At the r2SCAN level, tetragonal Li-Pb-Bi compound LiPbBi [#129] (on the lattice of LiPbSb) (remark: doubtful: the gap is so narrow that the bands may be crossed or inverted) shows a calculated E$_g$ (direct) of 0.549 eV. At the SCAN+rVV10 level, tetragonal magnesium beryllium mercury telluride (MgBe$_2$HgTe$_4$) [#111] (remark: doubtful) shows an electron effective mass of 0.12 m_0. When ZrS2 (1T octahedral layered, P-3m1) is measured, the band gap is 1.68 eV. At the evGW0@r²SCAN level, monoclinic zirconium sulfide (ZrS$_2$) [#12] shows a calculated band gap E$_g$ of 2.0 eV. According to HSE06, orthorhombic TaNbAs$_2$O$_{10}$ [#38] has an incompressibility of 111 GPa. According to r2SCAN, 4H-ZnS (+1.2% uniaxial strain along [11-20]) has a ⟨ε$_⊥$⟩ of -0.351 %. At the r²SCAN+D3(BJ) level, monoclinic cadmium mercury oxide (CdHg$_3$O$_4$) [#6] (+2% biaxial strain in the (010) plane, other dimensions held) shows a lowest q = 0 optical phonon frequency ν$_{opt}$ (minus sign if imaginary) of 14.47 cm^-1. At the LAK level, Sc4ZrC4 [I4/m] shows a calculated band gap E$_g$ of 0.0 eV. At the r²SCAN+D3(BJ) level, monoclinic TiSnPt$_2$S$_7$Te [#8] shows a hole effective mass (harmonic mean over directions) of 0.619 m_0 and a formation energy referenced to the Cm phases of Sn$_2$Pt$_2$S$_7$Te and Ti$_2$Pt$_2$S$_7$Te of 17.58 meV/atom. At the r2SCAN level, TaW [Cmmm] shows a λ of 0.448 and an electron mean free path λ (300 K) of 9.995 nm. At the r2SCAN level, tetragonal AgCuMgSiSe$_4$ [#82] shows a formation energy of -0.6 eV per atom. At the r2SCAN level, delafossite ScCuO2 [R-3m] (-2.4% uniaxial strain along [0001]) shows a lowest q = 0 optical phonon frequency ν$_{opt}$ (minus sign if imaginary) of 134.4 cm^-1, a mean phonon thermal conductivity κ$_{ph}$ at a temperature of 300 K of 21.53 W/mK, a lattice contribution to the thermal conductivity normal to the c axis at 300 K of 20.13 W/mK and an isotropic average of the lattice thermal conductivity tensor at 300 K in the absence of isotopic disorder of 21.95 W/mK. According to PBEsol, hexagonal Ru-Zn compound Ru$_3$Zn [#187] (+2% biaxial strain in the (10-10) plane, other dimensions held) has a density of states within about 0.2 eV of the Fermi energy of 0.598 states/eV per atom, an average Fermi velocity of 4.858 10⁵ m/s, a strain energy E$_s$ of 19.63 meV/atom and an average in-plane stress (σ$_{xx}$ + σ$_{yy}$)/2 (tensile > 0) of 11.06 GPa. According to HSE06+D3(BJ), tetragonal Au$_2$Bi$_2$O$_2$SSe [#99] has a calculated E$_g$ (direct) of 1.273 eV and a hole effective mass (harmonic mean over directions) of 0.363 m_0. According to TASK, monoclinic HfH$_2$SeS [#12] (remark: doubtful) has a hole effective mass (harmonic mean over directions) of 0.360 m_0. According to HSE06, trigonal silver scandium manganese chloride (AgScMnCl$_6$) [#149] has a formation energy of -1.7 eV per atom. According to r2SCAN, Rb2PdSSe [Imm2] has a mean atomic volume of 28 Å3/atom.